La2PdO4 (space group I4/mmm, no. 139), lattice parameters set to La2CuO4 values | r²SCAN | calculated bandgap: 0.00 eV
Ge3Si3N8 (space group Cc, no. 9) | r2SCAN+D3(BJ)-ATM | calculated bandgap: 3.63 eV
NaLiH2 (space group P4/mmm, no. 123) | HSEsol | calculated bandgap: 4.60 eV
WRhCo2 (space group P4/mmm, no. 123) | r²SCAN | calculated bandgap: 0.00 eV
Ba2ScTaO6 (space group P4/mmm, no. 123), ordered, space group P4/mmm, 33% unlike pairs | HSEsol | calculated bandgap: 2.32 eV [observed: Ba2ScTaO6 (Fm-3m): band gap 4.66 eV (powder, diffuse reflectance)]
TiO2 (space group P4_2/nmc, no. 137), pressure: 8 GPa | GFN1-xTB (tight binding) (remark: doubtful: it relaxed to a cell whose proportions differ from the given one's by over 8%) | calculated bandgap: 1.97 eV [observed: TiO2 (phase not stated) at ambient pressure: band gap 3.2 eV]
YLuAl2O6 (space group P-3m1, no. 164) | HSEsol | calculated bandgap: 5.20 eV
Ti3CoPd2Ge3 (space group Amm2), +0.5% uniaxial strain along [100] | PBE | calculated bandgap: 0.00 eV
TiMo3Te8 (space group P-6m2, no. 187) | LDA | calculated bandgap: 0.00 eV
Ga4PAs2Sb (space group Pm, no. 6), ε_biax = -0.5% in the (100) plane | WC | calculated bandgap: 0.00 eV
Na6AsPSe8 (space group P-4, no. 81), ε_biax = +0.75% in the (001) plane | PBE | calculated bandgap: 0.74 eV
Li4SrSe2I2 (space group P4/mmm, no. 123), under uniaxial strain of +2% in the [110] direction | GW (G₀W₀@PBE) | calculated bandgap: 3.88 eV
KLaF4 (space group P-6m2, no. 187) | HSE06 | calculated bandgap: 7.87 eV
MgCdSSe (space group R3m, no. 160), under uniaxial strain of +2.25% in the [11-20] direction | GLLB-SC | calculated bandgap: 3.11 eV
SnGe3 (space group P-6m2, no. 187), ε_biax = -2% in the (0001) plane | AM05 | calculated bandgap: 0.00 eV
Ge2Si (space group C2/m), +1% biaxial strain in the (001) plane | B3PW91 | calculated bandgap: 1.30 eV